Simulation summary

NaHg2GaS4 (I-42m) (+2.25% biaxial strain in the (001) plane, other dimensions held) was studied in DD-r²SCANH, where its calculated smallest direct gap equals 1.637 eV.

Rh<sub>4</sub>Ru<sub>5</sub> (No. 139) was studied in PET-OMat-S (machine-learned potential), where its bulk modulus equals 273 GPa.

CoCsH<sub>6</sub>Zn (No. 149) was studied in SevenNet-0+D3(BJ) (machine-learned potential), where its lowest optical phonon at the zone centre (negative if imaginary) equals -66.29 cm⁻¹.

Within optB88-vdW, AgNb<sub>3</sub> (No. 223) is found to have a lowest optical phonon at the zone centre (negative if imaginary) of 83.74 cm⁻¹.

Within r²SCAN+D3(BJ), Mg<sub>2</sub>O<sub>7</sub>V<sub>2</sub> (No. 2) (+3% biaxial strain in the (001) plane, other dimensions held) (remark: doubtful) is found to have an electron effective mass of 3.76 m_e.

Co<sub>5</sub>Fe<sub>3</sub>Pd<sub>2</sub> (No. 156) was studied in PBEsol, where its volume equals 11.7 Å³/atom.

Measurements on Au (Fm-3m) find a volume of 16.88 Å³/atom (293 K, diffraction). Au (No. 225) was studied in WC, where its volume equals 17.4 Å³/atom.

Ag<sub>4</sub>Au<sub>5</sub>Pd (No. 10) was studied in PET-OMat-S (machine-learned potential), where its volume equals 17.5 Å³/atom.

When unstrained CSi (21R, R3m) is measured, the band gap is 2.86 eV (exciton energy gap, at 4.2 or 6 K). Within HSE06, 21R-CSi (+4.5% shear strain between [1-100] and [0001]) is found to have a calculated band gap of 2.53 eV.

Within SOGGA, CHfNbSb (No. 164) is found to have a density of states within about 0.2 eV of the Fermi level of 0.426 states/eV per atom.

Fe<sub>2</sub>Se<sub>4</sub>Zn (No. 12) was studied in PET-OMat-S (machine-learned potential) (remark: doubtful: it relaxed to a cell whose proportions differ from the given one's by over 8%), where its lowest optical phonon at the zone centre (negative if imaginary) equals -32.95 cm⁻¹.

Pt<sub>3</sub>Se<sub>7</sub>TeTi (No. 8) (+0.8% biaxial strain in the (001) plane) was studied in rev-vdW-DF2, where its volume equals 22.4 Å³/atom.

Within SCAN+rVV10, Hg<sub>4</sub>SSe<sub>2</sub>Te (No. 121) (remark: doubtful: it includes the strain energy of another functional's geometry) is found to have a formation energy of -0.15 eV/atom.

Within HSE06+D3(BJ), C<sub>3</sub>H<sub>5</sub>NSe<sub>2</sub> (No. 2) is found to have a calculated smallest direct gap of 3.612 eV and a hole mass (harmonic mean over directions) of 1.458 m_e.

Within r2SCAN, AuMgRbTe<sub>2</sub> (No. 67) is found to have a volume of 34.6 Å³/atom.

Within HSE06, Ba3CaHf2O8 (P-3m1) is found to have a calculated band gap of 5.24 eV.

Within r2SCAN, LaPd<sub>2</sub>RhSn<sub>3</sub>Y<sub>2</sub> (No. 38) is found to have a formation energy of -0.99 eV/atom.

As measured, NiO3Ti (R-3) has a formation enthalpy of -2.4924 eV/atom (298 K). ilmenite NiO<sub>3</sub>Ti (No. 148) was studied in RPA@r²SCAN (remark: not the ground state), where its formation energy equals -2.38 eV/atom.

Sn3Ge7Pb6 (R3m) was studied in r2SCAN, where its density equals 6.838 g/cm³, its mean distance to the nearest neighbour equals 2.664 Å, its lattice constant a equals 4.470 Å, its lattice constant c equals 88.74 Å and its mean distance from the Pb site to its 4 nearest neighbours equals 2.822 Å.

Within GFN1-xTB (tight binding), AsB<sub>4</sub>P<sub>3</sub> (No. 38) (on the lattice of B4P3Sb) is found to have a bulk modulus of 118 GPa.

BiIrO<sub>6</sub>Sr<sub>2</sub> (No. 2) was studied in HSE06 (remark: not the ground state), where its magnetic moment equals 0.20 μB/atom.

LaSe<sub>4</sub>Sr<sub>3</sub> (No. 65) was studied in r2SCAN, where its formation energy equals -2.31 eV/atom.

Within HSE06, Ag<sub>2</sub>F<sub>14</sub>Hf<sub>2</sub>Zn (No. 12) is found to have a mean distance from the Hf site to its 7 nearest neighbours of 2.045 Å.

MoNi9As2 (P4/mmm) was studied in MACE-MPA-0 (machine-learned potential), where its lowest optical phonon at the zone centre (negative if imaginary) equals 64.83 cm⁻¹.